According to GGA-PBEsol, Mg2AsI [R3m] (+3% uniaxial strain along [11-20]) has a volume of 31.4 Å³/atom. At the GGA-PBEsol level, Cd3Zn3SSe5 [P3m1] shows a mean electron effective mass of 0.07 m_e. At the BLYP level, CdSiCS [P3m1] shows a theoretical band gap of 0.00 eV. Experimentally, unstrained SiC (P3m1) has a volume of 10.34 Å³/atom (diffraction). According to SevenNet-l3i5 (machine-learned potential), 10H-carborundum [P3m1] (+2.4% biaxial strain parallel to (0001)) has a volume of 10.9 Å³/atom. Measurements on unstrained CsHgF3 (Pm-3m) find a volume of 19.09 Å³/atom (diffraction). At the RPBE level, cubic perovskite CsHgF3 (+2.4% biaxial strain parallel to (001)) shows a volume of 22.3 Å³/atom. At the MACE-MPA-0 (machine-learned potential) level, orthorhombic iron diselenide (-1.5% axial strain in the [001] direction) shows a lowest optical phonon at the zone centre (negative if imaginary) of 112.0 cm⁻¹. When unstrained VRu (Pm-3m) is measured, the volume is 13.37 Å³/atom (diffraction). According to r²SCAN, CsCl-type VRu (+1% biaxial strain parallel to (001)) has a volume of 13.5 Å³/atom. According to PBE+D3(BJ), Na5SbF2 [P4/mmm] (12 GPa) has a lattice constant a of 4.314 Å, a lattice constant c of 6.852 Å, a density of 3.577 g/cm³, a mean distance to the nearest neighbour of 2.267 Å and a mean distance from the Sb site to its 12 nearest neighbours of 2.988 Å. At the Stillinger-Weber (force field) level, zinc monoselenide (-0.75% biaxial strain parallel to (110)) shows an energy relative to the unstrained cell of 0.850 meV/atom and a mean in-plane stress, positive in tension of -0.802 GPa. According to GGA-PBEsol, Co2HfSi2 [I4/mmm] (12 GPa) has a volume of 12.3 Å³/atom. At the GGA-PBEsol level, AlGa3N4 [P3m1] shows a volume of 11.1 Å³/atom. At the rSCAN level, RhCo [Fd-3m] shows a density of states within about 0.4 eV of the Fermi level of 1.087 states/eV per atom, a spin polarisation near the Fermi level of -53.63 % and a largest spin moment on one atom of 2.162 μB.